Within rigid-ion Morse (force field), Li2GeO3 [Cmc21] is found to have a V/N of 11 Å³/atom. When Li2GeO3 (Cmc21) is measured, the volume is 10.66 Å³/atom (diffraction).
C5H3Cl2N [Fmm2] was studied in r2SCAN+rVV10, where its V/N equals 13 Å³/atom.
GaLiY [C2/m, monoclinic] was studied in r2SCAN (remark: doubtful: two programs disagree under PBEsol), where its V/N equals 21 Å³/atom.
CoRuAcO6 [P312, trigonal] (biaxial ε∥ = -1%, (10-10) plane) was studied in PBEsol, where its V/N equals 13 Å³/atom.